{"formula": "scheelite-type gadolinium lithium fluoride", "xc": "B3LYP", "bulk modulus [GPa]": 79, "observed": "bulk modulus = 76 GPa (Birch-Murnaghan fit)"}
{"formula": "B2 YRh", "xc": "r²SCAN+D4", "spin magnetic moment of Rh [μ_B]": 0.00}
{"formula": "KGaSnSe4", "sg": "I222, no. 23", "xc": "r²SCANh", "lattice parameter a [Å]": 6.454, "b lattice parameter [Å]": 8.324, "cell parameter along the c axis [Å]": 8.286}
{"formula": "monoclinic zirconium oxide", "xc": "PBE0", "lattice parameter a [Å]": 5.151, "b lattice parameter [Å]": 5.198, "cell parameter along the c axis [Å]": 5.323, "β [°]": 99.51, "observed": "a = 5.148, b = 5.203, c = 5.316 Å (on the paper's own axes)"}
{"formula": "rutile ruthenium oxide", "xc": "PET-OMATPES (a learned potential that was trained on r²SCAN), at its own relaxed structure and not DFT's", "heat of formation [eV atom⁻¹]": -1.17, "observed": "formation enthalpy = -72.8 kcal/mol (298 K)"}
{"formula": "rock-salt niobium(IV) carbide", "xc": "r²SCAN+D3", "effective isotropic shear modulus μ [GPa]": 221, "polycrystalline Young's modulus E [GPa]": 539, "polycrystalline Poisson's ratio ν": 0.220, "C11 [GPa]": 704, "C12 [GPa]": 128, "C13 [GPa]": 128, "observed": "shear modulus = 198 GPa (room-temperature experiment of Brown et al. 1966), Young's modulus = 580 GPa, Poisson's ratio = 0.21 (fcc), C11 = 620 GPa (rock salt, single crystal), C12 = 200 GPa (rock salt, single crystal)"}
{"formula": "CABB", "sg": "Fm-3m, no. 225", "xc": "DFT (PBEsol)", "lattice parameter a [Å]": 11.183, "observed": "a = 11.27 Å (cubic double perovskite, single crystal, single-crystal X-ray diffraction)"}
{"formula": "V6O13", "sg": "C2/m", "xc": "HSE06 hybrid DFT", "heat of formation [eV atom⁻¹]": -2.48, "observed": "formation enthalpy = -4456 kJ/mol (298 K)"}